## orthorhombic RuTaSi (Pnma), (010)-oriented surface, 3.8 Å slab
r²SCAN results
calculated energy gap: 0.00 eV
observed: bulk RuTaSi (Ima2): band gap 0 eV (a metal, no gap)

## MoCrC (P3m1)
DFT-LDA results
electronic density of states near the Fermi level (within about 0.2 eV): 0.640 states/eV per atom
mean Fermi velocity ⟨vF⟩: 4.341 10⁵ m/s

## cubic AuCo3N (Pm-3m), neutral Au vacancy defect (VAu), supercell size: 35 atoms
PBEsol+DMFT results
largest screened d-shell local moment in the paramagnetic phase: 1.098 μ_B
max. d-shell μ_inst: 1.690 μ_B

## tetragonal PtLaGe3 (I4mm), (100)-oriented surface, 9.0 Å slab
HSE results
calculated energy gap: 0.00 eV